Simulation summary

We ran HSE06 on barium copper sulfur fluoride [P4/nmm] and found that its calculated least direct gap is 2.76 eV and its calculated band gap with spin-orbit coupling is 2.74 eV. In experiments on it, the band gap is 3.2 eV (optical measurement).

When alluaudite-like AgNi₃(HPO₄)₂(PO₄) is calculated with r2SCAN+U, the hole mass (at 14° from a) is 8.6 m_e and the hole mass (at 14° from the normal to the ab plane) is 11 m_e.